CdZnO2 (space group Cm) (-2% biaxial strain in the (001) plane) was studied in PET-OMat-S+D3(BJ) (machine-learned potential), where its total energy per atom referenced to zero strain equals 4.129 meV per atom and its direction-averaged in-plane stress σip (positive for tension) equals -2.362 GPa.
Within GGA-PBE, a nanosheet of AlGaCdS₄ is found to have a formation energy from the elements of -0.65 eV per atom.
Within MACE-MPA-0+D3(BJ) (machine-learned potential), δ-GaSe (space group P63mc) (+0.5% uniaxial strain along [11-20]) is found to have a total energy per atom referenced to zero strain of 0.154 meV per atom and a uniaxial stress (tension positive) of 0.393 GPa.
D03-type Cr₃Al was studied in SevenNet-0 (machine-learned potential), where its cell volume per atom equals 12.2 Å^3/atom.
Within vdW-DF, Ge₂V₂O₅ (space group P3̄m1) is found to have a magnetic moment per atom of 0.27 Bohr magnetons per atom.
Y₂GaIn₂As (space group Amm2) was studied in PET-MAD-S 1.6 (machine-learned potential), where its wavenumber of the lowest-lying optical phonon at the Brillouin zone centre (negative if imaginary) equals 43.64 1/cm.
MgHgI₄ (space group P4̄m2) was studied in SevenNet-l3i5+D3(BJ) (machine-learned potential) (remark: without LO-TO splitting), where its highest phonon wavenumber at q = 0 (without LO–TO splitting) equals 271 1/cm.
Within GFN1-xTB (tight binding), Zr₂WMoS₈ (space group P3m1) (+1.5% [11̄00] uniaxial strain) (remark: doubtful: it relaxed to a cell whose proportions differ from the given one's by over 8%) is found to have a calculated direct band gap of 0.455 eV.
Mn₂ZnAl (space group P4/mmm) ([110], [001] shear strain component = +0.75%) was studied in PET-OMat-S (machine-learned potential), where its total energy per atom referenced to zero strain equals 0.235 meV per atom and its shear stress σs equals 0.771 GPa.
In the lab, PbSe (Fm-3m) shows a shear modulus of 25.9 GPa (clausthalite), a Young's modulus of 65.2 GPa (rock salt, ultrasonic sound velocity), a C11 of 123.7 GPa (rock salt, 298 K), a C12 of 19.3 GPa (rock salt, 298 K), a C44 of 15.91 GPa (298 K) and a Poisson's ratio of 0.291 (isotropic average of measured elastic constants). B1 lead monoselenide was studied in GGA-PBE, where its modulus of rigidity (Hill average) equals 27.48 GPa, its VRH Young's modulus equals 69.01 GPa, its C11 equals 116.6 GPa, its C12 equals 12.27 GPa, its C44 equals 17.36 GPa and its Poisson's ratio (Voigt–Reuss–Hill average) equals 0.256.
When FeCO3 (R-3c) is measured, the ordered moment is 5 μB (calcite type, for Fe, neutron diffraction). calcite-type iron(II) carbonate was studied in GGA-PBEsol, where its average DOS within approximately ±0.2 eV of the Fermi level equals 0.931 states/eV per atom, its near-EF spin polarization equals -100 % and its largest atomic spin magnetic moment equals 3.392 μ_B.
Within LDA+U, defect antifluorite Li₆CoO₄ is found to have a calculated band gap Eg of 2.13 eV.
Experimentally, unstrained SiO2 (P3221) has a volume of 12.55 Å³/atom (diffraction). SiO₂ (silicon(IV) oxide) (space group Ama2) (ε_biax = -2% in the (100) plane) was studied in MACE-MPA-0 (machine-learned potential), where its cell volume per atom equals 15.3 Å^3/atom.
Within PET-MAD-S 1.6 (machine-learned potential), NbTaZr2Si4 (space group Pmmm) is found to have a formation energy from the elements of -0.39 eV per atom.
Hg2CuSn (space group Fm-3m) was studied in PET-OMat-S (machine-learned potential), where its C11 equals 39.56 GPa, its C12 equals 50.40 GPa and its C44 equals -13.70 GPa.
SnC₄ (space group R3m) was studied in DFT-LDA (remark: doubtful: it includes the strain energy of another functional's geometry), where its formation energy from the elements equals 1.41 eV per atom.
Within DFT-LDA, Ti4TaNb2Al9 (space group Pmmm) (+3% biaxial strain in the (010) plane) is found to have a cell volume per atom of 16.3 Å^3/atom.
Within r²SCAN, Sr3Hf2ZrO9 (space group P4/mmm) (remark: doubtful) is found to have a directional harmonic mean hole mass ⟨1/mh*⟩⁻¹ of 1.258 mₑ.
Zn₂SSe (space group F4̄3m) was studied in GGA-PBEsol, where its calculated band gap Eg equals 1.28 eV.
Experimentally, unstrained TiO2 (anatase, I41/amd) has a hole mass of 0.8 m_e. TiO₂ (titanium(IV) oxide) (space group P2₁/c) (with the lattice vectors of ZrO₂) was studied in GGA-PBE, where its directional harmonic mean hole mass ⟨1/mh*⟩⁻¹ equals 1.473 mₑ.
ZrPt₇Si₅Ge₃ (space group Pm) was studied in MS2 (remark: doubtful: it includes the strain energy of another functional's geometry), where its formation energy from the elements equals -0.52 eV per atom.
Within HSE03, Na₃In₂CoO₆ (space group C2/m) is found to have a calculated band gap Eg of 3.89 eV.
Bi2FeAlO6 (space group R3) (+1.5% biaxial strain in the (0001) plane, other dimensions held) was studied in GGA-PBE, where its largest atomic spin magnetic moment equals 3.951 μ_B, its total energy per atom referenced to zero strain equals 5.024 meV per atom and its direction-averaged in-plane stress σip (positive for tension) equals 4.622 GPa.
Within GGA-PBE, a sheet of Hf4SSe7 is found to have an ionisation energy of 5.61 eV.
Ba₃SnTi₂O₉ (space group P4/mmm) was studied in r²SCAN, where its electron effective mass equals 0.70 mₑ.
Experimentally, NbN (Fm-3m) has a volume of 10.47 Å³/atom (diffraction). Within AM05, cubic niobium(III) nitride is found to have a cell volume per atom of 10.5 Å^3/atom.
CuRh2O4 (space group Fd-3m) (+1% biaxial strain in the (001) plane) was studied in r²SCAN, where its calculated band gap Eg equals 0.00 eV.
GaSb₃STe₅ (space group R3m) was studied in DFT-LDA, where its cell volume per atom equals 28.4 Å^3/atom.
Ge₅Si (space group Imm2) ((001) biaxial strain, ε∥ = +1%, ε⊥ = 0) was studied in GGA-PBEsol, where its total energy per atom referenced to zero strain equals 2.243 meV per atom and its direction-averaged in-plane stress σip (positive for tension) equals 1.632 GPa.
Ag₇In₃ (space group P3m1) was studied in PBE+D3(BJ), where its average DOS within approximately ±0.2 eV of the Fermi level equals 0.347 states/eV per atom.
Within r²SCAN, SnSi₃Ge₄ (space group Pmm2) is found to have a cell volume per atom of 22.9 Å^3/atom.
In the lab, unstrained GeO2 (P42/mnm) shows an electronic permittivity of 4.1 (in the basal plane). In the lab, unstrained GeO2 (hexagonal, P3121) shows a size of the birefringence of 0.04. In the lab, unstrained GeO2 (quartz, P3121) shows a refractive index of 1.735. Within GGA-PBE, hexagonal germanium(IV) oxide (ε_biax = +1.2% in the (0001) plane) is found to have a wavenumber of the lowest-lying optical phonon at the Brillouin zone centre (negative if imaginary) of 106.2 1/cm, a mean high-frequency relative permittivity of 3.096, a polarization-averaged long-wavelength refractive index of 1.759 and a birefringence (ne − no) of 0.023.